Calculated properties

When zinc-blende beryllium selenide (-0.75% biaxial strain in the (001) plane) is calculated with GW (G₀W₀@PBE), the theoretical Eg^dir is 5.789 eV. In the lab, unstrained BeSe (zincblende, F-43m) shows a smallest direct gap of 5.5 eV (direct gap at zone centre).

When SnSi3 (P-4m2) is calculated with PBEsol (remark: doubtful: the gap is so narrow that the bands may be crossed or inverted), the theoretical Eg^dir is 0.402 eV.

We ran r2SCAN on rock-salt NaCl (on the lattice of AgCl) and found that its theoretical Eg^dir is 6.155 eV. Experiment gives unstrained NaCl (cubic, Fm-3m) a band gap of 8.8 eV.

When CuAu-ordered GaAlAs2 (P-4m2) is calculated with r2SCAN, the theoretical Eg^dir is 1.529 eV.

We ran HSE06@PBE on aluminium hydride (R-3c) and found that its theoretical Eg^dir is 3.783 eV. As measured, it has an optical gap of 3.72 eV (powder, UV-vis diffuse reflectance absorption edge).

When zinc-blende boron monophosphide (F-43m) (-4.5% biaxial strain in the (111) plane, other dimensions held) is calculated with GFN1-xTB (tight binding), the theoretical Eg^dir is 2.523 eV. When BP (F-43m) is measured, the smallest direct gap is 4.25 eV (film, photo- and electroreflectance).

We ran PBEsol+D3 on rutile MgF2 (P42/mnm) and found that its theoretical Eg^dir is 6.702 eV. When it is measured, the optical gap is 11.8 eV (single crystal).

We ran HSE06@PBE on zinc-blende cadmium(II) sulfide (+2.25% biaxial strain in the (110) plane, other dimensions held) and found that its theoretical Eg^dir is 1.867 eV. Measurements on unstrained CdS (sphalerite, F-43m) find a band gap of 2.42 eV (298 K).

We ran HSE06 on KLiSe (P4/nmm) and found that its theoretical Eg^dir is 3.542 eV.

We ran GW (G₀W₀@PBE) on rock-salt barium monotelluride (Fm-3m) (-0.75% uniaxial strain along [001]) and found that its theoretical Eg^dir is 2.824 eV.

We ran PBEsol on BeZnS2 (R3m) (+1% uniaxial strain along [0001]) and found that its theoretical Eg^dir is 3.114 eV.

We ran B3LYP on zinc-blende aluminium arsenide (F-43m) (+1% biaxial strain in the (111) plane) and found that its theoretical Eg^dir is 3.201 eV. In the lab, unstrained AlAs (cubic, F-43m) shows a smallest direct gap of 2.95 eV.

When sodium hydrogen fluoride (R-3m) is calculated with HSE06+D3(BJ), the theoretical Eg^dir is 9.302 eV.

We ran GW (G₀W₀@PBE) on rock-salt calcium monotelluride (Fm-3m) and found that its theoretical Eg^dir is 4.013 eV.

We ran revTPSS on InAl2P2As (P3m1) and found that its theoretical Eg^dir is 1.330 eV.

We ran PBE0@PBE on rock-salt ZnO (Fm-3m) and found that its theoretical Eg^dir is 4.527 eV. Measurements on ZnO (P63mc) find a band gap of 3.37 eV (300 K).

When antifluorite dilithium sulfide (at 10 GPa) is calculated with HSE06@PBE, the theoretical Eg^dir is 6.167 eV.

When LaSF (P4/nmm) (-1.5% biaxial strain in the (001) plane) is calculated with PBE0@PBE, the theoretical Eg^dir is 3.027 eV. In experiments on unstrained LaSF (P4/nmm), the band gap is 2.71 eV (powder, diffuse reflectance).

We ran WC on half-Heusler lithium zinc phosphide (-0.75% uniaxial strain along [111]) and found that its theoretical Eg^dir is 1.559 eV.

When BN (F-43m) (at 4 GPa) is calculated with GW (G₀W₀@PBE), the theoretical Eg^dir is 11.11 eV. Experimentally, BN (hexagonal (layered), P63/mmc) has a smallest direct gap of 6.42 eV (film, 300 K, photocurrent excitation spectroscopy).

We ran PBE0@PBE on ZnTe (F-43m) (at 2 GPa) and found that its theoretical Eg^dir is 3.115 eV. Experimentally, ZnTe (zinc blende, F-43m) at ambient pressure has a band gap of 2.25 eV.

When AlBP2 (R3m) (-0.5% biaxial strain in the (11-20) plane) is calculated with GLLB-SC, the theoretical Eg^dir is 1.951 eV.

We ran r2SCAN on CaZn2Sb2 (P-3m1) (at 6 GPa) and found that its theoretical Eg^dir is 0.297 eV. When CaZn2Sb2 (P-3m1) at ambient pressure is measured, the band gap is 0.26 eV (polycrystal, thermal gap from the Seebeck maximum).

When zinc-blende InP (F-43m) (+1.5% biaxial strain in the (001) plane, other dimensions held) is calculated with GW (G₀W₀@LDA), the theoretical Eg^dir is 1.012 eV. In experiments on unstrained InP (F-43m), the band gap is 1.3 eV (300 K).